{"compound": "L-antimony(III) oxyfluoride", "lab value": "a = 8.873, b = 4.099, c = 5.483 Å (diffraction, on the paper's own axes)", "method": "PBE+D3(BJ)", "lattice constant a [Å]": 8.725, "lattice constant b [Å]": 4.121, "lattice constant c [Å]": 5.484}
{"compound": "ordered Si0.5Sn0.25Ge0.25", "space_group": "P-4m2", "method": "r²SCAN", "lattice constant a [Å]": 4.080, "lattice constant c [Å]": 5.806}
{"compound": "Ta5MoN6", "space_group": "P-31m", "method": "GGA-PBE", "density of states within about 0.4 eV of the Fermi level [states/eV per atom]": 0.314}
{"compound": "(010)-oriented Ga2AlAs3 surface", "space_group": "Imm2", "system": "6.0-Å-thick slab", "method": "PBE+D3(BJ)", "ionization potential [eV]": 5.2}
{"compound": "Ag2AlGaTe4", "space_group": "I-4", "method": "MS2", "remark": "doubtful: it includes the strain energy of another functional's geometry", "formation energy [eV per atom]": -0.3}
{"compound": "IrCoCuAl3", "space_group": "P4mm", "method": "DFT-LDA", "density of states within about 0.4 eV of the Fermi level [states/eV per atom]": 0.331, "largest spin moment on one atom [μB]": 0.001}
{"compound": "(010)-oriented PdBiSb surface", "space_group": "P-1", "system": "10.9-Å-thick slab", "method": "DFT-LDA", "work function [eV]": 4.5}
{"compound": "(11-20)-oriented SnSi4C3Ge2 surface", "space_group": "R3m", "system": "5.3-Å-thick slab", "method": "GGA-PBE", "work function [eV]": 4.5}
{"compound": "O-form phosphorus(V) oxide", "system": "V_O (q = 0) (site 3 of 3), supercell of 42 atoms, under phosphorus-rich conditions", "method": "GGA-PBEsol", "formation energy [eV]": 1.6}
{"compound": "Cu3Au-type ScPt3", "system": "Li_Pt, 8.33% Li substitution", "method": "GGA-PBE", "lattice constant a [Å]": 3.999, "mean distance from the doped site to its 12 nearest neighbours [Å]": 2.814, "change in volume per atom [%]": -0.403}
{"compound": "Ni4AuCuSn2", "space_group": "R-3m", "system": "neutral Au-on-Ni antisite (next to 1 Au, 3 Cu, 6 Ni and 4 Sn), 32-atom cell, from the pure elements", "method": "DFT-LDA", "remark": "doubtful: it includes the strain energy of another functional's geometry", "formation energy [eV]": 0.4}
{"compound": "(101)-oriented AlCu surface", "space_group": "P4/mmm", "system": "10.7-Å-thick slab", "method": "r²SCAN", "remark": "doubtful: it includes the strain energy of another functional's geometry", "surface energy [J/m²]": 0.7}
{"compound": "(100)-oriented zirconium orthosilicate surface", "space_group": "I-4m2", "system": "7.4-Å-thick slab", "method": "HSE06@PBE", "calculated smallest direct gap [eV]": 5.348}
{"compound": "ordered GeTe0.75Se0.25", "space_group": "R3m", "method": "r²SCAN", "hole mass (harmonic mean over directions) [m_e]": 0.137, "shear modulus (Hill average) [GPa]": 23.09, "Young's modulus (Hill average) [GPa]": 56.23, "elastic constant C11 [GPa]": 89.80, "elastic constant C12 [GPa]": 22.21, "elastic constant C13 [GPa]": 21.28}
{"compound": "Ba2CaPbZr4O12", "space_group": "I4/mmm", "method": "DFT-LDA", "density [g/cm³]": 6.468, "mean distance to the nearest neighbour [Å]": 2.213, "lattice constant a [Å]": 5.810, "lattice constant c [Å]": 16.41, "mean distance from Pb to its 12 nearest neighbours [Å]": 2.892, "mean distance from Ca to its 12 nearest neighbours [Å]": 2.868}
{"compound": "β-silicon nitride", "system": "C_N (site 2 of 2), 6.25% C substitution", "lab value": "undoped Si3N4 (amorphous): band gap 5.0 eV (approximate value)", "method": "HSE06@PBE", "calculated widest gap near the Fermi level [eV]": 3.214, "calculated gap between filled and empty levels [eV]": 1.895, "net spin moment of the cell [μB]": 1, "largest spin moment on one atom [μB]": 0.225}
{"compound": "(001)-oriented rock-salt hafnium mononitride surface", "system": "9.1-Å-thick slab", "lab value": "bulk HfN (Fm-3m): band gap 0 eV (a metal, no gap)", "method": "r2SCAN+SOC", "calculated band gap [eV]": 0.0}
{"compound": "(010)-oriented KLiAu2S2 surface", "space_group": "Amm2", "system": "11.7-Å-thick slab", "method": "GGA-PBE", "remark": "doubtful: the cells may differ in a second way, such as a distortion that only some of them made, so their differences needn't come from the stated change", "mean distance to the nearest neighbour [Å]": 2.481, "distance between the film's outermost nuclei [Å]": 9.481, "shortest distance between two atoms [Å]": 2.324}
{"compound": "(11-20)-oriented hexagonal-diamond germanium surface", "system": "slab thickness 12.2 Å, H-passivated", "method": "GGA-PBE", "surface energy relative to the bulk and H2 molecules [J/m²]": 0.320}
{"compound": "SrCd2PSb", "space_group": "P3m1", "method": "BLYP", "density of states within about 0.4 eV of the Fermi level [states/eV per atom]": 0.041}
{"compound": "(001)-oriented CrB-type vanadium monoboride surface", "system": "5.9-Å-thick slab", "method": "GGA-PBEsol", "remark": "doubtful: it includes the strain energy of another functional's geometry", "surface energy [J/m²]": 4.2}
{"compound": "W2MoS6", "system": "neutral W vacancy (site 2 of 2) in a sheet, 27-atom cell", "method": "GGA-PBE", "remark": "doubtful: the moment doesn't fit the electron count, so bands are partly filled on this k-mesh", "calculated widest gap near the Fermi level [eV]": 0.652, "calculated gap between filled and empty levels [eV]": 0.000}
{"compound": "CaAl2Si2", "system": "(11-20) slab, ca. 8 Å thick, outermost calcium exchanged for magnesium", "method": "HSE", "calculated smallest direct gap [eV]": 0.665}
{"compound": "YInAl4N6", "space_group": "Cm", "method": "r²SCAN", "mean electron effective mass [electron masses]": 0.31}